Simulation summary

When NbWSSe3 (P3m1) is calculated with DFT-LDA, the density of states N(E) averaged over approximately E_F ± 0.2 eV is 0.458 states/eV per atom. We ran MS2 on ordered WTaSi₁.₅Ge₀.₅ (Pmm2) and found that its density of states N(E) averaged over approximately E_F ± 0.2 eV is 0.522 states/eV per atom. We ran r2SCAN meta-GGA on BaNa₂O₄Sn (P6̄m2) and found that its density of states N(E) averaged over approximately E_F ± 0.2 eV is 0.081 states/eV per atom. When CaF2-type cobalt disilicide (+0.8% biaxial strain in the (001) plane) is calculated with WC, the density of states N(E) averaged over approximately E_F ± 0.2 eV is 0.343 states/eV per atom and the mean Fermi velocity ⟨v_F⟩ is 7.456 10⁵ m/s. When silver orthoborate (R32) (+2.4% uniaxial strain along [0001]) is calculated with GGA-PBEsol (remark: doubtful: the average over energy may be far from the value at the Fermi level itself, and can even change the other way), the density of states N(E) averaged over approximately E_F ± 0.2 eV is 0.254 states/eV per atom. When Co₄MnNi₃ (P4̄m2) is calculated with GGA-PBE, the density of states N(E) averaged over approximately E_F ± 0.2 eV is 0.920 states/eV per atom, the electron spin polarization in an energy window around E_F is -29.72 % and the highest spin moment of any atom is 3.005 μ_B. When gold (Fm3̄m) is calculated with PBE+D3, the density of states N(E) averaged over approximately E_F ± 0.2 eV is 0.284 states/eV per atom, the mean Fermi velocity ⟨v_F⟩ is 13.35 10⁵ m/s, the G_Hill is 19.78 GPa, the Young's modulus (Voigt–Reuss–Hill average) is 56.97 GPa, the VRH Poisson's ratio is 0.440 and the longitudinal wave velocity of the polycrystalline aggregate is 3.118 km/s. Experimentally, it has a shear modulus of 27 GPa, a Young's modulus of 80 GPa (fcc, 293 K), a Poisson's ratio of 0.44 (polycrystal, 295 K) and a longitudinal speed of sound of 3240 m/s (293 K, hard drawn). We ran GGA-PBEsol on Nb2Ti3N5 (I4/mmm) and found that its density of states N(E) averaged over approximately E_F ± 0.2 eV is 0.433 states/eV per atom. We ran PBEsol+D3(BJ) on SnPb8Si (Cm) and found that its density of states N(E) averaged over approximately E_F ± 0.2 eV is 0.215 states/eV per atom. When Li4SnSiSb4 (Amm2) is calculated with GGA-PBEsol, the density of states N(E) averaged over approximately E_F ± 0.2 eV is 0.275 states/eV per atom. We ran rev-vdW-DF2 on InAl2N2As (I-4m2) and found that its density of states N(E) averaged over approximately E_F ± 0.2 eV is 0.171 states/eV per atom. When a 2D sheet of ReS₄W is calculated with GGA-PBE, the density of states N(E) averaged over approximately E_F ± 0.2 eV is 0.536 states/eV per atom.